Simulation summary

At the DFT-r2SCAN level, Zn2SnSiO6 (space group R3) (+3.6% biaxial strain in the (11-20) plane, other dimensions held) shows a mean NN distance of 1.895 angstrom, a minimum first-shell coordination distance d_min of O of 1.806 angstrom and a d_max from O to its first coordination shell of 2.085 angstrom.
According to DFT-r2SCAN, tetragonal Ga₂S₂Te (space group I4₁md, #109) (+0.75% biaxial strain parallel to (110)) has a lowest optical-branch frequency at the BZ center (negative for an imaginary mode) of 51.94 1/cm, an average high-frequency dielectric constant of 5.783 and an orientationally averaged refractive index in the long-wavelength limit of 2.405.
According to MACE-MPA-0 (machine-learned potential), tetragonal Ni₂RuV (space group P4/mmm, #123) has a formation energy per atom of -0.20 eV atom⁻¹.
According to WC, NaAuSe2 (space group C2/m) has a density of states within about 0.2 eV of the Fermi energy of 0.130 states/eV per atom.
According to DFT-HSE06, L12 Pt3Sn (space group Pm-3m) (-1% biaxial strain in the (001) plane) has a calculated VBM–CBM gap of 0.00 eV.
According to HSE06+BSE, cubic TaTlF₆ (space group Fm3̄m, #225) (remark: doubtful: the reference from which the result counts may be unsound) has a binding energy E_bind of the lowest momentum-direct exciton of 2.917 eV.
According to DFT (LDA), RuO4 (space group I-42m) (at 1.5 GPa) has a lowest optical-branch frequency at the BZ center (negative for an imaginary mode) of 124.4 1/cm.
According to DFT-PBEsol, TaTiSi (space group Fmmm) (on the lattice of HfTiSi) has a bulk resistivity at room temperature of 41.6 μΩ cm.
At the PET-OMAD-S (machine-learned potential) level, CdHfO3 (space group R-3) (+0.8% biaxial strain in the (10-10) plane) shows a total energy per atom referenced to zero strain of 0.962 meV/atom and a mean biaxial stress (tension positive) of 1.468 GPa.
At the DFT-r2SCAN level, monoclinic CoCa₃O₆ (space group C2/m, #12) shows an average distance from the Ca site to the atoms in its nearest-neighbour shell of 2.539 angstrom.
According to GW (G0W0@r2SCAN), tetragonal GaAg₂BS₄ (space group I4̄, #82) has a calculated VBM–CBM gap of 2.81 eV.
According to DFT-r2SCAN, orthorhombic GaZn₂AuBa (space group Imm2, #44) (under 2 GPa pressure) has a lowest optical-branch frequency at the BZ center (negative for an imaginary mode) of 10.81 1/cm.
At the MACE-MPA-0 (machine-learned potential) level, orthorhombic AlZnYLa (space group Imm2, #44) shows a cell volume per atom of 25.2 Å3/atom.
According to SG4, 4H-Ge (space group P6₃/mmc, #194) has a cell volume per atom of 22.6 Å3/atom. In the lab, Ge (Fd-3m) shows a volume of 22.64 Å³/atom (298 K, diffraction).
According to DFT-r2SCAN, cubic GaCuPdIr (space group F4̄3m, #216) (under 2.5 GPa pressure) (remark: without LO-TO splitting) has an ω_max(Γ) of 218 1/cm.
According to DFT-PBEsol, rhombohedral Al₂CO (space group R3̄m, #166) (under 12 GPa pressure) has a lowest optical-branch frequency at the BZ center (negative for an imaginary mode) of 148.8 1/cm, an average lattice thermal conductivity at room temperature of 27.61 W/m-K, a phonon thermal conductivity κph in the plane normal to c at room temperature of 29.31 W/m-K and an average lattice thermal conductivity of the isotopically pure crystal at room temperature of 27.64 W/m-K.